compound & symmetry & system & functional & remark & result & experiment \\
\hline
orthorhombic W2MoS9 & Cmmm, no. 65 & - & GGA-PBEsol & - & density of states within about 0.4 eV of the Fermi level 0.582 states/eV per atom & - \\
face-centered cubic Co & - & - & revPBE & - & bulk modulus 207 GPa & bulk modulus = 182 GPa (300 K) \\
tetragonal KBa4Sb3O & I4/mcm, no. 140 & +2% [001] uniaxial strain & MACE-MPA-0 (machine-learned potential) & - & energy relative to the unstrained cell 1.801 meV/atom; uniaxial stress, positive in tension 0.795 GPa & - \\
triclinic H12CuSnN2O6 & P-1, no. 2 & - & SevenNet-0+D3(BJ) (machine-learned potential) & - & volume 7.6 Å³/atom & volume = 7.88 Å³/atom (diffraction) \\
tetragonal In2AlPAs2 & I-4m2, no. 119 & - & PET-MAD-S 1.6 (machine-learned potential) & - & volume 25.6 Å³/atom & - \\
tetragonal SrAl2ZrO6 & P4/mmm, no. 123 & - & DFT-LDA & - & mean electron mass 0.58 m_e & - \\
monoclinic PtPd2NiSi4 & Pm, no. 6 & (010) plane strained biaxially by +1% & BLYP & - & density of states within about 0.2 eV of the Fermi level 0.275 states/eV per atom & - \\
CdZrO3 & R3c & +3% uniaxial strain along [1-100], other dimensions held & HSE06@PBE & - & calculated band gap 3.95 eV & - \\
trigonal MoSSe & P-3m1, no. 164 & - & HSE06@PBE & - & calculated smallest direct gap 2.109 eV & - \\
tetragonal CrMoB2 & I-4m2, no. 119 & - & MACE-MPA-0 (machine-learned potential) & without LO-TO splitting & top optical phonon 726 cm-1 & - \\
trigonal MgCdZn2S4 & P3m1, no. 156 & - & PBEsol+D3(BJ) & - & mean electron mass 0.16 m_e & - \\
Hf2ZrSe6 & - & sheet, -1.5% biaxial strain in its plane & SevenNet-l3i5 (machine-learned potential) & - & energy relative to the unstrained cell 4.366 meV/atom; mean in-plane stress, positive in tension -1.167 N/m & - \\
tetragonal ordered Mg0.5Zn0.5O & P-4m2, no. 115 & - & GGA-PBE & - & density 4.117 g/cm³; mean distance to the nearest neighbour 1.991 Å; lattice constant a 3.284 Å; lattice constant c 4.551 Å; mean distance from the O site to its 4 nearest neighbours 1.998 Å & - \\
orthorhombic Ru5Pt3 & Pmm2, no. 25 & +2% [100] uniaxial strain & GGA-PBE & - & calculated band gap 0.00 eV & - \\
tetragonal TeSe2 & P4_32_12, no. 96 & (110) plane strained biaxially by -1% & GGA-PBE & - & mean electron mass 0.22 m_e & - \\
cubic AlN & F-43m, no. 216 & (110) plane strained biaxially by -1.6% & HSE06@PBE & - & calculated smallest direct gap 5.471 eV & AlN (F-43m): smallest direct gap = 5.93 eV (film, spectroscopic ellipsometry) \\